Simulation summary

SevenNet-l3i5 (machine-learned potential) predicts that Cs₂AgYCl₆ in Fm3̄m ((001)-plane biaxial strain: -1%) has a total energy per atom referenced to zero strain of 0.621 meV per atom and an average in-plane stress (σxx + σyy)/2 (tensile > 0) of -0.324 GPa.
GGA-PBEsol predicts that YCoO₃ in R3̄c has a mass per unit volume of 6.517 g/cm^3, a mean distance to the closest neighbouring atom of 1.961 Å, a length of lattice vector a of 5.337 Å, a c-axis length of 12.14 Å and a ⟨dNN⟩ (Y site, 9-fold coordination) of 2.456 Å.
LDA gives Y₃LuO₆ in R3 a conduction-band effective mass of 0.46 m0.
In the lab, TiNi3 (P63/mmc) shows a volume of 11.67 Å³/atom (diffraction). GGA-PBEsol gives L12 TiNi₃ a volume per atom of 11.3 Å³/atom.
PET-OMat-S (machine-learned potential) predicts that SnSi3C2Ge2 in Cmm2 (at 7.5 GPa) has a volume per atom of 15.6 Å³/atom.
When unstrained Li2MnO3 (C2/m) is measured, the ordered moment is 2.296 μB (single crystal, for Mn, 10 K, single-crystal neutron diffraction). LDA gives layered Li₂MnO₃ (ε_[010] = +0.8%, uniaxial) a maximum atom-resolved spin moment of 2.521 μB, a total energy per atom referenced to zero strain of 0.328 meV per atom and a uniaxial normal stress (compression negative) of 2.110 GPa.
GGA-PBEsol predicts that CoAg₂Al in P3m1 (ε_[112̄0] = -0.75%, uniaxial) has an average lateral strain of 0.249 %.
vdW-DF-cx gives BC8 Ge a N(E) within ~0.2 eV of EF of 0.174 states/eV per atom.
LDA predicts that CuScCl₂Br₂ in Cm has a ΔEf of -1.65 eV per atom.
r2SCAN+rVV10 predicts that ordered Hf₀.₂₅Ti₀.₇₅Si₂ in Amm2 (biaxially strained by -3% in the (100) plane, cell otherwise fixed) has a N(E) within ~0.4 eV of EF of 0.227 states/eV per atom.
MACE-MPA-0 (machine-learned potential) gives ordered Cd₀.₅Zn₀.₅In₂O₄ in F4̄3m a G_VRH of 49.41 GPa, an E_Hill of 131.6 GPa, an elastic stiffness c11 of 178.0 GPa, an elastic stiffness c12 of 106.7 GPa, an elastic stiffness c44 of 61.45 GPa and a VRH Poisson's ratio of 0.332.
When MgTe (P63mc) is measured, the band gap is 3.49 eV (β, wurtzite, direct). HSE06@PBE predicts that wurtzite MgTe in P63mc has a calculated band gap of 3.28 eV.
PW91 predicts that Pt₃Cu₂Hg₃ in P4mm has a N(E) within ~0.2 eV of EF of 0.350 states/eV per atom.
Experimentally, unstrained NaSb (P21/c) has a band gap of 0.82 eV. GGA-PBE predicts that NaSb in P4/mmm (same cell size and shape as NaPb) has a calculated band gap of 0.00 eV.
PBE+U predicts that CsK₂Co₂F₉ in P6₃/mmc has a magnetic moment of 0.57 Bohr magnetons per atom.
PBE+D3(BJ) gives Sn₃MgO₄ in Amm2 ((001)-plane biaxial strain: +1.6%) a distance from oxygen to the furthest atom in its first coordination sphere of 2.264 Å and an out-of-plane strain normal to (001) of -1.437 %.
GGA-PBE predicts that PtNi₄ in R3̄m ((0001)-plane biaxial strain: -2%) has an out-of-plane strain normal to (0001) of 1.412 %.
As measured, unstrained CoCO3 (R-3c) has a volume of 9.37 Å³/atom (diffraction). r²SCAN predicts that spherocobaltite (CoCO₃) (ε_[0001] = +3%, uniaxial) has a volume per atom of 9.4 Å³/atom.
PBE+D3(BJ) predicts that Cs2SiSe3 in C2/m (+3.6% shear strain between [001] and [010]) has a hole effective mass (harmonic mean over directions) of 1.473 m0.
GGA-PBE gives HfTiSiGeO8 in I-4m2 a calculated minimum vertical band gap of 3.169 eV.
LDA gives YTaO₄ in P4/nbm a conduction-band effective mass of 2.86 m0.
GGA-PBEsol gives In2PAs in P-4m2 (+0.75% uniaxial strain along [001]) an average lateral strain of -0.256 %.
LDA predicts that TiHf₂NbO₈ in Pmmm has a ΔEf of -3.52 eV per atom.
r²SCAN predicts that TiSiC₂ in P3m1 has a hole effective mass (harmonic mean over directions) of 0.670 m0.